Within DFT-r2SCAN, Zn3MoN4 (space group Pmn21) (-1% biaxial strain in the (001) plane) (remark: without LO-TO splitting) is found to have a highest-frequency Γ mode without LO–TO splitting of 855 cm-1. Within DFT-PBEsol, In4Al2As3Sb3 (space group P3m1) (remark: without LO-TO splitting) is found to have a highest-frequency Γ mode without LO–TO splitting of 307 cm-1. Within DFT-PBEsol, SrNi2Cu3 (space group P6/mmm) (remark: without LO-TO splitting) is found to have a highest-frequency Γ mode without LO–TO splitting of 273 cm-1. SrCaMgAsBi (space group Cmc21) was studied in DFT-PBEsol (remark: without LO-TO splitting), where its highest-frequency Γ mode without LO–TO splitting equals 262 cm-1. As measured, Ga2O3 (beta (monoclinic), C2/m) has a highest zone-centre phonon of 766.2 cm⁻¹ (single crystal, Raman spectroscopy). delta-Ga2O3 was studied in DFT-PBEsol (remark: without LO-TO splitting), where its highest-frequency Γ mode without LO–TO splitting equals 695 cm-1. NaAlAsH (space group P63mc) (under 12 GPa) was studied in PET-MAD-S 1.6 (machine-learned potential) (remark: without LO-TO splitting), where its highest-frequency Γ mode without LO–TO splitting equals 1844 cm-1. Within DFT-r2SCAN, KInCl3 (space group R3) (remark: without LO-TO splitting) is found to have a highest-frequency Γ mode without LO–TO splitting of 260 cm-1. Within r2SCAN+D3(BJ), BaSr4N2O2 (space group C2/m) (remark: without LO-TO splitting) is found to have a highest-frequency Γ mode without LO–TO splitting of 452 cm-1. Within PET-OMat-S (machine-learned potential), Ti3Co2Cu (space group P-3m1) (remark: without LO-TO splitting) is found to have a highest-frequency Γ mode without LO–TO splitting of 276 cm-1. Ti3Pt2PdGa2Al (space group Amm2) was studied in DFT-PBEsol (remark: without LO-TO splitting), where its highest-frequency Γ mode without LO–TO splitting equals 343 cm-1. Within DFT-PBEsol, Nb6VAl (space group Pm-3) (remark: without LO-TO splitting) is found to have a highest-frequency Γ mode without LO–TO splitting of 309 cm-1. Hf2TiN2 (space group R-3m) (+2.25% shear strain between [0001] and [1-100]) was studied in PET-OMAD-S (machine-learned potential) (remark: without LO-TO splitting), where its highest-frequency Γ mode without LO–TO splitting equals 571 cm-1. Within DFT-r2SCAN, Ti3GaC (space group Cmcm) (uniaxial strain ∥ [001]: -0.8%) (remark: without LO-TO splitting) is found to have a highest-frequency Γ mode without LO–TO splitting of 630 cm-1. Within SevenNet-0 (machine-learned potential), Sr2Bi2O7 (space group Imma) (remark: without LO-TO splitting) is found to have a highest-frequency Γ mode without LO–TO splitting of 658 cm-1. In experiments on unstrained SiC (3C (zinc blende), F-43m), the highest zone-centre phonon is 797.5 cm⁻¹ (292 K, FTIR reflectance). Within GFN1-xTB (tight binding), 3C-SiC (space group F-43m) (-0.5% biaxial strain in the (111) plane) (remark: without LO-TO splitting) is found to have a highest-frequency Γ mode without LO–TO splitting of 698 cm-1. ReNCl4 (space group I4) (under 2 GPa) was studied in r2SCAN+rVV10 (remark: without LO-TO splitting), where its highest-frequency Γ mode without LO–TO splitting equals 1036 cm-1. NbMoSe3Te (space group P3m1) (-1% biaxial strain in the (0001) plane) was studied in r2SCAN+D3(BJ) (remark: without LO-TO splitting), where its highest-frequency Γ mode without LO–TO splitting equals 314 cm-1. Within DFT-r2SCAN, Mg3Cu4S5Se2 (space group R3m) (remark: without LO-TO splitting) is found to have a highest-frequency Γ mode without LO–TO splitting of 376 cm-1. MgYCuGa (space group F-43m) was studied in DFT-HSE06 (remark: without LO-TO splitting), where its highest-frequency Γ mode without LO–TO splitting equals 225 cm-1. Experiment gives unstrained Nb2O5 (N, C2/m) a highest zone-centre phonon of 995 cm⁻¹ (298 K). Within DFT-PBEsol, R-Nb2O5 (space group C2/m) (applied [010]–[001] shear of +3.6%) (remark: without LO-TO splitting) is found to have a highest-frequency Γ mode without LO–TO splitting of 813 cm-1. TiAl3-type Pd3In (under 5 GPa) was studied in DFT-PBEsol (remark: without LO-TO splitting), where its highest-frequency Γ mode without LO–TO splitting equals 221 cm-1. Ga5AlP2As4 (space group R3) (+3.6% [1-100] uniaxial strain, lateral dimensions fixed) was studied in DFT-r2SCAN (remark: without LO-TO splitting), where its highest-frequency Γ mode without LO–TO splitting equals 397 cm-1. La2AsSe (space group P4/mmm) was studied in DFT-HSE06 (remark: without LO-TO splitting), where its highest-frequency Γ mode without LO–TO splitting equals 178 cm-1. Ta2Co (space group I4/mcm) (biaxially strained by -1% in the (110) plane) was studied in DFT-r2SCAN (remark: without LO-TO splitting), where its highest-frequency Γ mode without LO–TO splitting equals 339 cm-1.